First-principles data

SevenNet-l3i5 (machine-learned potential) gives Pd4S [P-421c] (+2% uniaxial strain along [110], other dimensions held) a lowest optical phonon at the zone centre (negative if imaginary) of 39.74 cm⁻¹.

DFT-r2SCAN gives MgCdZnTe$_3$ [No. 186] a lowest optical phonon at the zone centre (negative if imaginary) of 19.12 cm⁻¹, a mean lattice thermal conductivity at 300 K of 4.846 W/(m K), a lattice thermal conductivity across the c axis at 300 K of 5.463 W/(m K), a lattice thermal conductivity along the c axis at 300 K of 3.611 W/(m K) and a mean lattice thermal conductivity at 300 K with a single isotope of each element of 4.987 W/(m K).

PET-OMat-S (machine-learned potential) predicts that Pd$_3$PtAg$_2$S$_6$ [No. 164] has a lowest optical phonon at the zone centre (negative if imaginary) of 56.94 cm⁻¹.

HISS gives YMoGe [No. 129] (cell parameters taken from YTaGe) (remark: doubtful) a lowest optical phonon at the zone centre (negative if imaginary) of 87.70 cm⁻¹.

AM05 predicts that In$_2$PdNi [No. 123] has a lowest optical phonon at the zone centre (negative if imaginary) of 47.76 cm⁻¹.

PET-OMAD-S (machine-learned potential) predicts that ZrSnO$_4$ [No. 65] has a lowest optical phonon at the zone centre (negative if imaginary) of 21.66 cm⁻¹.

MACE-MPA-0+D3(BJ) (machine-learned potential) gives LuSbI$_6$ [No. 5] a lowest optical phonon at the zone centre (negative if imaginary) of 33.72 cm⁻¹.

DFT-PBEsol gives BSi$_2$P [No. 122] (4 GPa) a lowest optical phonon at the zone centre (negative if imaginary) of 189.5 cm⁻¹.

DFT-PBEsol gives ordered Mg$_{0.4}$Zn$_{0.6}$S$_{0.8}$Se$_{0.2}$ [No. 160] (cell parameters taken from Mg$_2$Cd$_3$S$_4$Se) a lowest optical phonon at the zone centre (negative if imaginary) of 38.65 cm⁻¹.

DFT-PBEsol gives AuBiS$_2$ [No. 166] (+1.5% isotropic strain within the (0001) plane) a lowest optical phonon at the zone centre (negative if imaginary) of 42.46 cm⁻¹, a mean electronic relative permittivity of 9.822 and a long-wavelength refractive index (mean over directions) of 3.134.

DFT-PBEsol gives MgHg3S4 [P3m1] (+2.25% shear strain between [1-100] and [0001]) a lowest optical phonon at the zone centre (negative if imaginary) of 22.24 cm⁻¹.

DFT-r2SCAN gives GaSnSb [P-3m1] (+3% uniaxial strain along [1-100]) a lowest optical phonon at the zone centre (negative if imaginary) of 31.75 cm⁻¹.

MACE-MPA-0 (machine-learned potential) predicts that MgAl2HfO6 [R3] has a lowest optical phonon at the zone centre (negative if imaginary) of 182.9 cm⁻¹.

DFT-HSE06 gives Zr2RuZn [P4/mmm] a lowest optical phonon at the zone centre (negative if imaginary) of 113.2 cm⁻¹.

PBEsol+U+D3(BJ)-ATM predicts that BeZn$_2$Se$_3$ [No. 156] (1 GPa) has a lowest optical phonon at the zone centre (negative if imaginary) of 46.98 cm⁻¹, a mean electronic relative permittivity of 6.707, a long-wavelength refractive index (mean over directions) of 2.590 and a birefringence (extraordinary less ordinary index) of 0.026. As measured, BeZn2Se3 (alloy, F-43m) at ambient pressure has a refractive index of 2.4187 (ellipsometry in the visible).

DFT-r2SCAN gives SrMgS2O8 [R-3] (-1.5% biaxial strain in the (0001) plane) a lowest optical phonon at the zone centre (negative if imaginary) of 101.9 cm⁻¹.